| formula | space group | case | lab value | theory | remark | result |
|---|---|---|---|---|---|---|
| vanadium rhenium telluride VReTe4 | - | two-dimensional crystal | - | DFT-r2SCAN | - | E_vac − E_VBM 4.90 eV |
| SrCaTiSnO6 | I-4 | - | - | DFT-PBE | doubtful | hole effective mass (harmonic mean over directions) 2.196 m0 |
| gadolinium iron germanide GdFe2Ge2 | I4/mmm | - | - | PET-OMat-S (machine-learned potential) | without LO-TO splitting | highest Γ-point phonon frequency 297 cm^-1 |
| HgZrO2Se | P4/mmm | - | - | DFT (LDA) | - | average DOS within approximately ±0.2 eV of the Fermi level 0.307 states/eV per atom |
| zirconium titanium nitride Zr2Ti3N5 | R-3m | +3% biaxial strain parallel to (0001) | - | MACE-MPA-0 (machine-learned potential) | - | energy relative to the unstrained structure 23.86 meV/atom; avg. in-plane stress (+ = tension) 11.82 GPa |
| auricupride (AuCu3) | - | - | - | PW91 | - | lowest optical-branch frequency at the BZ center (negative for an imaginary mode) 128.4 cm^-1 |
| tungsten chromium nitride WCr7N8 | P3m1 | with the lattice vectors of WMo7N8 | - | DFT-PBE | doubtful | calculated electronic band gap 0.00 eV |
| intermetallic Ti2GaAl | Pmmm | +2% biaxial strain parallel to (001) | - | DFT-PBE | - | volume 16.4 A^3/atom |
| Ir11Ni | P-6m2 | +1.2% uniaxial strain along [1-100] | - | DFT-PBE | - | average DOS within approximately ±0.4 eV of the Fermi level 1.318 states/eV per atom; σ (uniaxial, tension positive) 5.518 GPa |
| AuGaBr4 | Cmmm | - | - | PBE+D3(BJ) | - | average DOS within approximately ±0.2 eV of the Fermi level 0.189 states/eV per atom |
| manganese tungsten antimonide MnWSb2 | P-3m1 | pressurized to 6 GPa | - | DFT-PBEsol | - | calculated electronic band gap 0.00 eV |
| MgSnN2 | R3m | +3% uniaxial strain along [0001] | - | DFT-PBE | - | unit-cell edge length a 3.422 angstrom; unit-cell parameter c 17.48 angstrom; density ρ 4.804 g/cc; average nearest-neighbor distance 2.075 angstrom; minimum first-shell coordination distance d_min of Sn 2.022 angstrom; distance from tin to the furthest atom in its first coordination sphere 2.168 angstrom |
| hafnium lead germanide HfPb4Ge5 | I-4 | - | - | DFT-r2SCAN | - | density ρ 7.298 g/cc; average nearest-neighbor distance 2.694 angstrom; unit-cell edge length a 9.955 angstrom; unit-cell parameter c 6.293 angstrom; average Hf-site bond length (4 nearest neighbors) 2.642 angstrom |
| TiGeO4 | Cmmm | - | - | PBE+U | - | calculated minimum direct band gap 1.228 eV |
| lanthanum yttrium phosphide LaYP2 | P4/mmm | - | - | DFT-r2SCAN | - | volume 25.5 A^3/atom |
| PdSi | Pm-3m | - | - | DFT-PBE | - | average DOS within approximately ±0.2 eV of the Fermi level 0.341 states/eV per atom; mean Fermi velocity ⟨v_F⟩ 9.294 10⁵ m/s |
| calcium indium arsenide CaInAs | P63/mmc | - | - | DFT-HSE06 | - | calculated electronic band gap 0.00 eV |
| palladium | - | - | bulk modulus 180.8 GPa (300 K) | DFT-PBEsol | - | bulk modulus B 208 GPa |
| tungsten cobalt germanide WCoGe | P-62m | -2% biaxial strain parallel to (10-10) | - | DFT-PBEsol | - | unit-cell parameter c 3.746 angstrom; density ρ 13.47 g/cc; average nearest-neighbor distance 2.373 angstrom; minimum first-shell coordination distance d_min of W 2.509 angstrom; distance from tungsten to the furthest atom in its first coordination sphere 3.188 angstrom; lattice strain perpendicular to the (10-10) planes 2.315 % |
| LiScS2 | R-3m | -3% biaxial strain in the (0001) plane, other dimensions held | - | DFT-PBEsol | - | energy relative to the unstrained structure 18.02 meV/atom; avg. in-plane stress (+ = tension) -5.868 GPa |
| lanthanum potassium oxide LaKO2 | R-3m | pressurized to 10 GPa | LaKO2 (R-3m) at ambient pressure: volume 18.49 Å³/atom (diffraction) | AM05 | - | volume 19.6 A^3/atom |
| Cs4SnGeBr12 | R-3m | sheared by +2.25% between the [1-100] and [0001] axes | - | DFT-PBEsol | doubtful | hole effective mass (harmonic mean over directions) 1.222 m0 |
| intermetallic MnCoPt2 | Pmmm | - | - | DFT (LDA) | - | net spin moment 0.00 Bohr magnetons per atom |
| InGaAlAs3 | Fdd2 | - | - | PW91 | doubtful: it includes the strain energy of another functional's geometry | energy difference ΔE with respect to the Cm ordered configuration 3.858 meV/atom |
| Na3AsS4 | I-43m | on the lattice of Na3PS4 | - | HSE06@PBE | - | calculated electronic band gap 2.48 eV |
| cadmium bismuth oxide Cd3BiO8 | R-3m | - | - | DFT-PBEsol | - | volume 17.4 A^3/atom |
| GeSb2Se2Te2 | R3m | +2% uniaxial strain along [11-20] | - | rev-vdW-DF2 | - | volume 28.7 A^3/atom |
| sodium titanium oxide NaTi2O3 | P-3m1 | - | - | DFT (LDA) | - | calculated electronic band gap 0.00 eV |
| NaSb2NbO6 | P4mm | pressurized to 2 GPa | - | MACE-MPA-0+D3(BJ) (machine-learned potential) | - | volume 14.2 A^3/atom |
| In4PAs2Sb | Cm | -2.25% biaxial strain in the (001) plane | - | revPBE+D3(BJ) | - | energy relative to the unstrained structure 7.765 meV/atom; avg. in-plane stress (+ = tension) -1.966 GPa |
| CrNbMo2C2 | P3m1 | - | - | PET-OMat-S (machine-learned potential) | - | lowest optical-branch frequency at the BZ center (negative for an imaginary mode) 72.46 cm^-1 |
| TaMnPtAl | F-43m | - | - | DFT (LDA) | - | density ρ 13.59 g/cc; average nearest-neighbor distance 2.629 angstrom; unit-cell edge length a 6.072 angstrom; average Pt-site bond length (8 nearest neighbors) 2.629 angstrom |